First-principles data

r²SCAN predicts that La2Ni3Ge [P-6m2] (+1% biaxial strain in the (0001) plane) has a lowest optical phonon frequency at Γ (imaginary shown as negative) of 73.09 1/cm.
PET-MAD-S 1.6 (machine-learned potential) gives TiPdGeSi [Pmn21] a G$_{Hill}$ of 43.80 GPa, a Hill-averaged Young's modulus of 117.0 GPa, a ν$_{VRH}$ of 0.336, a longitudinal acoustic velocity (polycrystalline average) of 5.177 km/s, a shear sound speed (polycrystalline) of 2.573 km/s and a Debye temperature from elastic wave velocities of 341.2 K.
GGA-PBEsol gives Al$_2$B$_2$P$_3$As [P3m1] (shear strain of +4.5% between the [0001] and [11-20] directions) a lowest optical phonon frequency at Γ (imaginary shown as negative) of 55.85 1/cm.
r²SCAN gives Zn$_2$Be$_3$Te$_5$ [I-4m2] a mass density of 5.298 g cm⁻³, a mean nearest-neighbor separation of 2.502 angstrom, a unit-cell parameter a of 4.121 angstrom, a c of 29.37 angstrom and an average of the 4 shortest interatomic distances from the Be site of 2.476 angstrom.
mTASK gives NaTlFe$_2$Se$_4$ [C2] a magnetic moment of 0.0 μB per atom.
PET-OMat-S (machine-learned potential) gives Mg$_2$CuIn [Cmmm] a lowest optical phonon frequency at Γ (imaginary shown as negative) of -44.33 1/cm.
TM gives LiAsCO [Cmcm] (remark: doubtful: it includes the strain energy of another functional's geometry) a ΔE$_f$ of -0.4 eV/atom.
r2SCAN+rVV10 gives MgZrNi$_2$ [Fm-3m] (shear strain of +1.5% between the [001] and [110] directions) an average DOS within approximately ±0.2 eV of the Fermi level of 0.684 states/eV per atom, a mean Fermi velocity ⟨v$_F$⟩ of 4.833 10⁵ m/s, a strain energy E$_s$ of 0.744 meV atom⁻¹ and a shear stress τ of 1.038 GPa.
r²SCAN gives NaPd$_2$ [Fd-3m] a mass density of 7.372 g cm⁻³, a mean nearest-neighbor separation of 2.811 angstrom, a unit-cell parameter a of 7.518 angstrom and an average of the 6 shortest interatomic distances from the Pd site of 2.658 angstrom.
GGA-PBEsol gives Au$_2$AgAl [P4/mmm] an average DOS within approximately ±0.2 eV of the Fermi level of 0.268 states/eV per atom, a G$_{Hill}$ of 29.58 GPa, a Hill-averaged Young's modulus of 82.93 GPa, an elastic constant C$_{11}$ of 158.1 GPa, an elastic constant C$_{12}$ of 134.6 GPa and an elastic constant C$_{13}$ of 132.7 GPa.
OFR2 predicts that ScMo5 [Cmmm] has an average DOS within approximately ±0.2 eV of the Fermi level of 0.586 states/eV per atom.
GGA-PBEsol gives BaCa2Sb2 [P-3m1] an electron effective mass of 0.49 m₀.
MS1 gives Mg3ZnO4 [Cmmm] (+3.6% biaxial strain in the (001) plane) an average volume per atom of 10 Å³/atom.
rVV10+SOC predicts that V2PtS2Se4 [P3m1] has an average DOS within approximately ±0.2 eV of the Fermi level of 0.491 states/eV per atom, a maximum site-projected spin moment of 1.266 μ_B and a maximum absolute site-resolved orbital moment m$_{orb}$ of 0.029 μ_B.
r²SCAN gives Cs$_2$CaI$_4$ [I4/mmm] (ε$_{biax}$ = +0.8% in the (001) plane) a strain along the (001) plane normal of -0.394 %.
GGA-PBEsol predicts that BeHgMgTe$_3$ [Imm2] has a lowest optical phonon frequency at Γ (imaginary shown as negative) of 26.33 1/cm.
HSE gives Al$_2$CO [R-3m] (ε$_{biax}$ = +2% in the (11-20) plane) a lowest optical phonon frequency at Γ (imaginary shown as negative) of 143.9 1/cm.
PET-OMAD-S (machine-learned potential) predicts that Cu$_2$ZnGeTe$_3$S [Cm] (+3.6% [010] uniaxial strain) has an average volume per atom of 25 Å³/atom.
DFT-LDA gives SrPdH6 [R-3m] an average high-frequency dielectric constant of 5.575, a static refractive index n(0) averaged over directions of 2.361 and an optical anisotropy Δn (n$_e$ − n$_o$) of 0.083.
SevenNet-l3i5 (machine-learned potential) predicts that Cu$_2$GeS$_2$Te [Imm2] has an average volume per atom of 21 Å³/atom.
r2SCAN+D3(BJ) gives GeAsSe [Pnna] (+2.25% [010] uniaxial strain) a unit-cell parameter a of 5.023 angstrom, a lattice parameter b of 10.41 angstrom, a c of 11.89 angstrom, a mass density of 4.837 g cm⁻³, a mean nearest-neighbor separation of 2.396 angstrom and a distance from arsenic to the closest atom in its first coordination shell of 2.461 angstrom. As measured, GeAsSe (Pnna) has a = 5.062, b = 10.117, c = 11.687 Å (diffraction, on the paper's own axes). As measured, unstrained GeAsSe (Pnna) has a density of 5.03 g/cm³ (X-ray density, X-ray diffraction).
GGA-PBEsol gives MgCd$_2$Zn$_4$O$_7$ [R3m] a ΔE$_f$ of -1.5 eV/atom.
r²SCAN predicts that GeO2 [I-42d] has a highest zone-center phonon frequency of the computed cell of 943.8 1/cm.
SevenNet-0 (machine-learned potential) gives AuAl [Pnma] (remark: doubtful: it relaxed to a cell whose proportions differ from the given one's by over 8%) a ΔE$_f$ of -0.4 eV/atom. In experiments on AuAl (phase not stated), the formation enthalpy is -18.5 kcal/mol (298 K).